Computed values

DFT-LDA predicts that SnGe in F-43m has an average volume per atom of 27.8 Å³ per atom.

rev-vdW-DF2 predicts that PbSnBr2I2 in R3m has an average volume per atom of 38.1 Å³ per atom.

DFT (PBE) gives BiFeO2S in P4mm (+3% [110] uniaxial strain) an average volume per atom of 16.8 Å³ per atom.

PET-MAD-S 1.6 (machine-learned potential) predicts that Hf3Ti5Si8 in Pm (+0.5% equibiaxial strain in (001)) has an average volume per atom of 15.8 Å³ per atom.

DFT (PBEsol) gives H2HgSnO4 in Pmc21 an average volume per atom of 10.9 Å³ per atom.

Stillinger-Weber (force field) gives Cd2Zn2S3Se in P3m1 (-3% equibiaxial strain in (0001)) an average volume per atom of 21.9 Å³ per atom.

PET-OMAD-S (machine-learned potential) gives Ca3Pb in Pm-3m an average volume per atom of 31.2 Å³ per atom.

GFN1-xTB (tight binding) gives Ge5Si in Imm2 an average volume per atom of 23.9 Å³ per atom.

DFT-LDA gives LiNi3Cu3Sn in Amm2 an average volume per atom of 11.8 Å³ per atom.

DFT (PBEsol) gives NbZrC2 in P4/mmm an average volume per atom of 11.8 Å³ per atom.

In the lab, unstrained ZrN (Fm-3m) shows a volume of 11.99 Å³/atom (diffraction). PET-OMat-S (machine-learned potential) gives rock-salt zirconium mononitride (+3% [111] uniaxial strain) an average volume per atom of 12.3 Å³ per atom.

In the lab, unstrained KLi6BiO6 (R-3m) shows a volume of 10.65 Å³/atom (293 K, diffraction). DFT (PBE) gives KLi6BiO6 in R-3m (+0.5% [1-100] uniaxial strain) an average volume per atom of 11.1 Å³ per atom.

Measurements on AlCu (C2/m) find a volume of 14.03 Å³/atom (diffraction). DFT (PBEsol) predicts that AlCu in R-3m has an average volume per atom of 13.4 Å³ per atom.

SevenNet-0 (machine-learned potential) gives AuCu5Br6 in P3m1 an average volume per atom of 24.1 Å³ per atom.

PBE+D3(BJ) gives TiPtSe4 in P-3m1 an average volume per atom of 20.7 Å³ per atom.

Measurements on Sc (P63/mmc) find a volume of 24.81 Å³/atom (diffraction). MACE-MPA-0 (machine-learned potential) gives hcp scandium in P63/mmc an average volume per atom of 24.3 Å³ per atom.